Calculated properties

HSE (25% exact exchange in Si, 33% in Ge) defect energies in mass action run on Si, doped with 10^20.1 cm⁻³ Ga, grown at 1200 °C (remark: in holes, at the solubility limit) finished: log10 of the doping limit in cm⁻³ = 20.06
r2SCAN meta-GGA run on DyGa2 (P6/mmm), interstitial H (remark: 4f moments left out) finished: binding energy of a single interstitial H atom = 0.11 eV, volume change on inserting one H atom = 0.0 Å³, change in total magnetic moment of the cell on adding one H atom = 0.00 μ_B
HSE06 hybrid DFT run on Tl2Sn2S3 (C2/c) finished: calculated lowest direct bandgap = 1.32 eV
HSE06 hybrid DFT run on CaPbGe2Cl14 (P-31c) finished: calculated band gap Eg = 3.05 eV
r2SCAN meta-GGA run on C15 ZrV2(111) finished: γ_surf = 1.98 J/m²
r2SCAN+rVV10 run on KLuSnO4 (Pnma) finished: formation energy from the elements = -2.64 eV/atom
r2SCAN+rVV10 run on LaRh3B2 (P6/mmm) finished: formation energy from the elements = -0.73 eV/atom
r2SCAN+rVV10 run on BaRh2Sb2 (I4/mmm) finished: V/N = 24.5 Å^3/atom
r2SCAN meta-GGA run on Zn2SiO4 (Fddd) finished: magnetic moment = 0.00 μB per atom
PBE phonon scattering with HSE06-matched bands in an energy-diffusion equation run on AlIn3As4 (0.5 µm, 1e15 cm⁻³ doping) finished: drift velocity of electrons at the breakdown electric field = 0.432 10⁷ cm/s
r2SCAN+rVV10 run on Ba3(BO3)As (P63/mmc) finished: V/N = 22.7 Å^3/atom; vs expt.: volume = 22.50 Å³/atom (diffraction)
r2SCAN meta-GGA run on Y3O4I (Cmcm) finished: crystallographic density Dx = 5.32 g cm⁻³, energy above the convex hull of competing phases = 21 meV/atom, cohesion energy = 6.65 eV/atom
r2SCAN+rVV10 run on Cs2CaMgCl6 (P4/mmm) finished: calculated band gap Eg = 5.61 eV
r2SCAN+D4 run on BiAsO4 (I41/amd), (100) surface finished: ionization potential (IP) = 7.61 eV
r2SCAN+rVV10 run on Cs3Sc2Br9 (P63/mmc) finished: magnetic moment = 0.00 μB per atom
PET-MAD, anharmonic (SCPH), static frequency at 300 K, on a structure that the potential relaxed and DFT didn't run on Th16As2O29 (I-42m), temperature: 300 finished: static frequency of the lowest Γ-point optical phonon at 300 K from SCPH with a machine-learned potential = -32 cm⁻¹
learned potential, on a structure that it relaxed and DFT didn't run on WIr2(001) (Cm) finished: ΔE_ads of N* (MLFF energy, MLFF-optimised geometry) = -0.27 eV, ΔE_ads of O* (MLFF energy, MLFF-optimised geometry) = -0.14 eV, MLIP adsorption energy difference (N minus O) at MLIP-optimized geometries = -0.13 eV
PET-MAD corrected by r2SCAN, by classical dynamics run on Li6Al2GeO8 (P-1), element: Li, temperature: 600, vacancies: 4 finished: log10 Li self-diffusivity (or upper limit) in MD simulations with a DFT-corrected force field at T = 600 K and 4% Li-site vacancy concentration = -6.02 cm²/s, log₁₀ σ_Li (ionic, 600 K, 4% of Li sites vacant, MD with DFT-corrected potential, value or upper limit) = -0.61 S/cm, Arrhenius barrier E_act for Li diffusion at a vacancy fraction of 4% on Li sites, by MD with a DFT-corrected force field = 0.30 eV
r2SCAN+rVV10 run on NaPaO3(0001) (R-3) finished: ionization potential (IP) = 5.66 eV
RPBE run on PrPt3P(201) (P4/nmm) finished: adsorption energy of atomic hydrogen at the GGA-RPBE level = -0.22 eV, *CH3 adsorption energy ΔE from RPBE = 0.45 eV, DFT-RPBE adsorption energy of atomic hydrogen minus that of CH3 = -0.67 eV
r2SCAN meta-GGA run on LaSBr (P21/c) finished: V/N = 30.1 Å^3/atom
r2SCAN meta-GGA run on EuFeF6 (R-3) finished: calculated band gap Eg = 0.59 eV
r2SCAN+rVV10 run on RbIF (I4/mmm) finished: crystallographic density Dx = 4.35 g cm⁻³, energy above the convex hull of competing phases = 25 meV/atom, cohesion energy = 2.99 eV/atom
r2SCAN meta-GGA run on SmTh2Al6 (P6/mmm) (remark: 4f moments left out) finished: magnetic moment = 0.00 μB per atom
VASP (PBEsol with hybrid band edges) run on germanium (dopant: gallium, concentration: 10^20.11 atoms/cm³, growth temperature: 600 °C) finished: common logarithm of the number of holes per cubic centimeter = 20.11, log₁₀(compensating charge density/cm⁻³) = 12.41, dopant supersaturation = -0.160 eV
HSE (33% exact exchange) defect energies in mass action run on SnS doped to 10^19.05 cm⁻³ with sodium and grown at 350 °C with the anion chemical potential a fraction 1 of the way from the anion-poor to the anion-rich limit (remark: in holes, at the solubility limit) finished: log10 of the doping limit in cm⁻³ = 19.25
DFT (PBE) run on Ba2IrAu(110) (Fm-3m) finished: work function φ = 2.79 eV
r2SCAN meta-GGA run on ThAgAu2 (Fm-3m) finished: magnetic moment = 0.00 μB per atom
VASP (r2SCAN) run on strained InP:Cd with N_Cd = 1×10¹³ cm⁻³ and ε = +0.5% finished: dopant ionisation energy = 43.3 meV, √⟨r²⟩ = 2.38 nm, temperature at which carriers freeze out = 50.0 K
evGW0 from r2SCAN run on powellite (CaMoO4) finished: smallest direct gap from eigenvalue self-consistent GW0 = 5.99 eV; vs expt.: band gap = 3.79 eV (tetragonal scheelite, powder, UV-vis diffuse reflectance)
r2SCAN meta-GGA run on LiBaRh4 (P-6m2) finished: formation energy from the elements = -0.08 eV/atom
VASP (PBEsol with hybrid band edges) run on GaAs doped to 10^18.3 cm⁻³ with magnesium and grown at 800 °C with the anion chemical potential a fraction 0.45 of the way from the anion-poor to the anion-rich limit finished: common logarithm of the number of holes per cubic centimeter = 18.30, acceptor ionization energy = 0.0203 eV, log₁₀(compensating charge density/cm⁻³) = 15.1, dopant supersaturation = -0.140 eV